YK2O6Br [Fm-3m] was studied in PBEsol (remark: doubtful), where its mean electronic relative permittivity equals 4.327 and its long-wavelength refractive index (mean over directions) equals 2.080.
NbHf2Te6 [P-31m] was studied in SCAN, where its density of states within about 0.4 eV of the Fermi level equals 0.510 states/eV per atom.
Within MACE-MPA-0 (machine-learned potential), CdPbSe2 [R3m] (on the lattice of HgCdSe2) is found to have a lowest optical phonon at the zone centre (negative if imaginary) of -32.01 cm⁻¹.
Within PBEsol, AlSe [Pnnm] is found to have a lowest optical phonon at the zone centre (negative if imaginary) of 51.87 cm⁻¹, a mean lattice thermal conductivity at 300 K of 7.512 W/(m K) and a mean lattice thermal conductivity at 300 K with a single isotope of each element of 7.783 W/(m K).
Within r2SCAN, AlYCd [P63/mmc] is found to have a density of states within about 0.2 eV of the Fermi level of 0.612 states/eV per atom.
Ni4ZrTi2Sb4 [I-42m] (+4.5% shear strain between [100] and [001]) was studied in r2SCAN, where its calculated band gap equals 0.74 eV.
Within MACE-MPA-0 (machine-learned potential), Ag2PtHf [I4/mmm] is found to have a shear modulus (Hill average) of 51.86 GPa, a Young's modulus (Hill average) of 139.8 GPa, an elastic constant C11 of 217.1 GPa, an elastic constant C12 of 167.7 GPa, an elastic constant C13 of 108.3 GPa and an elastic constant C33 of 197.0 GPa.
VTl2F6 [Fm-3m] was studied in sX-LDA, where its net magnetic moment equals 0.11 μB per atom.
CdZn2S2Se [Cmc21] was studied in SCAN, where its calculated band gap equals 1.94 eV.
Within PBEsol, WIn2BiO8 [Cmmm] is found to have an elastic Debye temperature of 412.7 K.
Within WC, AuSr2P [Fm-3m] is found to have a hole mass (harmonic mean over directions) of 0.168 m_e.
TeO3 [R-3c] (+2.4% biaxial strain in the (0001) plane) was studied in LAK, where its volume equals 12.0 Å³ per atom. In experiments on unstrained TeO3 (R-3c), the volume is 11.27 Å³/atom (diffraction).
Within optB88-vdW, MgSn2P2 [Cmc21] is found to have a volume of 25.7 Å³ per atom.
Within PET-OMAD-S+D3(BJ) (machine-learned potential), ZnHgCaS3 [P3m1] (remark: without LO-TO splitting) is found to have a highest zone-center phonon frequency of 351 cm⁻¹.
Ta2LuYO8 [C2] was studied in r2SCAN+D3(BJ), where its volume equals 11.9 Å³ per atom.
SnGaMn [I4mm] (+1.5% biaxial strain in the (001) plane) was studied in HISS, where its calculated band gap equals 0.00 eV.